DFT results

SrTl₂Se₂O₈ in R3̄m, No. 166 / SevenNet-0 (machine-learned potential) / softest optical mode frequency at q = 0 (negative if unstable): -57.58 cm-1
IrAl₂ in Fm3̄m, No. 225, +2% uniaxial deformation along [111] / DFT-r2SCAN / unit-cell parameter a: 5.863 Å / calculated density: 8.117 g/cm^3 / average nearest-neighbor distance ⟨d_NN⟩: 2.532 Å / min. Al–1NN distance: 2.532 Å / longest Al–X distance (X = first-shell neighbor): 2.559 Å / mean ε_trans: -0.692 %
Ca2Ni3 in P-3m1 / DFT-HSE06 / average DOS within approximately ±0.2 eV of the Fermi level: 0.512 states/eV per atom / isotropic shear modulus μ (Hill approximation): 20.50 GPa / modulus of elasticity (Hill average): 52.75 GPa / C11: 123.1 GPa / C12: 45.69 GPa / C13: 8.78 GPa
CaHgSn in P6₃/mmc, No. 194 / DFT-r2SCAN (remark: doubtful: it relaxed to a cell whose proportions differ from the given one's by over 8%) / volume: 27.5 Å³/atom
L10 CoPt in P4/mmm, No. 123, ε_biax = -2.25% in the (001) plane / PBEsol+DMFT / calculated band gap E_g: 0.00 eV; vs observed: unstrained CoPt (phase not stated): band gap 0 eV (metallic, no gap)
Mn₂Fe₃Co₂Ni₃ in P4/mmm, No. 123 / PET-OMat-S (machine-learned potential) / E_f: -0.01 eV atom⁻¹
SrCaSe4 in P4/nbm / TASK / reciprocal of the direction-averaged inverse hole effective mass: 0.448 m₀ / median optical excitation energy: 6.268 eV
IrMoO₅ in Pmma, No. 51 / rMS-RPBEl / average DOS within approximately ±0.4 eV of the Fermi level: 0.354 states/eV per atom
Ni3N in P6322, +1% biaxial strain in the (10-10) plane / DFT-r2SCAN / average DOS within approximately ±0.2 eV of the Fermi level: 0.575 states/eV per atom / strain energy E_s: 1.770 meV per atom / half-trace of the in-plane stress tensor (compression negative): 2.909 GPa
Na₄AlGa₃O₈ in P1, No. 1, at the lattice parameters of Cu₄AlGa₃O₈ / DFT-r2SCAN / average nearest-neighbor distance ⟨d_NN⟩: 1.871 Å / average distance from the Na site to the atoms in its nearest-neighbour shell: 2.160 Å
Ni₅AgSn₂ in R3m, No. 160, under 2 GPa / DFT-PBEsol / calculated band gap E_g: 0.00 eV
Pt₂ZnSi₂ in C2/m, No. 12 / DFT-r2SCAN / calculated density: 10.59 g/cm^3 / average nearest-neighbor distance ⟨d_NN⟩: 2.459 Å / unit-cell parameter a: 5.484 Å / b: 6.835 Å / c: 4.508 Å / β (conventional cell): 108.2 degrees
SiH₃F in P2₁/c, No. 14 / DFT (LDA) / reciprocal of the direction-averaged inverse hole effective mass: 2.285 m₀
MgLaYAl in P4/nmm, No. 129 / revTPSS / average DOS within approximately ±0.4 eV of the Fermi level: 0.802 states/eV per atom
MgGa in C2/m, No. 12 / vdW-DF-cx / volume: 19.7 Å³/atom; vs observed: MgGa (I41/a): volume 19.16 Å³/atom (diffraction)
In₂Ga₃P₄As in Cm, No. 8 / GFN1-xTB (tight binding) / volume: 23.8 Å³/atom
Sr2Sb3AsP2 in P1 / PET-OMat-S (machine-learned potential) / softest optical mode frequency at q = 0 (negative if unstable): 53.77 cm-1
WCo₂ in Fd3̄m, No. 227, magnetic moments reversed on every other (001) plane / DFT-PBEsol / volume: 11.6 Å³/atom
C₆H₄S₄ in P2₁/c, No. 14, under 1.5 GPa / rVV10 / calculated minimum direct band gap: 1.077 eV
KFeF6 in R-3 / DFT-PBEsol (remark: without LO-TO splitting) / highest phonon wavenumber at q = 0 (without LO–TO splitting): 674 cm-1
C₂₈H₂₂O₂S₄ in P2₁/c, No. 14 / r2SCAN+rVV10 / reciprocal of the direction-averaged inverse hole effective mass: 1.580 m₀
Mn₃Sn in P6₃/mmc, No. 194 / DFT-PBEsol / calculated density: 8.886 g/cm^3 / average nearest-neighbor distance ⟨d_NN⟩: 2.494 Å / unit-cell parameter a: 5.367 Å / c: 4.248 Å / average nearest-neighbor distance at the 12-coordinate Sn site: 2.703 Å
La₂NiCdO₆ in R3̄, No. 148 / DFT-PBEsol / volume: 12.5 Å³/atom
Mn₃Pt₂PdNi₆ in Pmm2, No. 25 / SevenNet-l3i5 (machine-learned potential) / volume: 12.6 Å³/atom
C₈H₆N₂O₂S₄ in P1̄, No. 2 / r2SCAN+D3(BJ)-ATM / volume: 12.3 Å³/atom; vs observed: volume 12.81 Å³/atom (298 K, diffraction)
In₃Ga₃AsN₅ in Pm, No. 6 / DFT-PBEsol / E_f: -0.10 eV atom⁻¹
Li₃CrH₆ in C2/m, No. 12 / DFT-PBEsol / E_f: -0.23 eV atom⁻¹
PoSe₂ in C2/m, No. 12 / rVV10 (remark: doubtful: the gap is so narrow that the bands may be crossed or inverted) / calculated band gap E_g: 0.12 eV
NbCo₂ in P6₃/mmc, No. 194, -1% uniaxial deformation along [0001] / DFT-HSE06 / average DOS within approximately ±0.4 eV of the Fermi level: 0.451 states/eV per atom / spin polarisation near the Fermi level: 6.67 % / maximum spin magnetic moment on a single atom: 2.196 μ_B
LiCaBN₂ in I4̄m2, No. 119 / DFT (LDA) / softest optical mode frequency at q = 0 (negative if unstable): 144.0 cm-1
Zr₄N₂SbS in P6̄m2, No. 187 / DFT-r2SCAN / calculated density: 7.000 g/cm^3 / average nearest-neighbor distance ⟨d_NN⟩: 2.429 Å / unit-cell parameter a: 3.447 Å / c: 12.61 Å / average nearest-neighbor distance at the 6-coordinate N site: 2.299 Å
W₅Ni in Cmmm, No. 65 / DFT-PBEsol / volume: 14.9 Å³/atom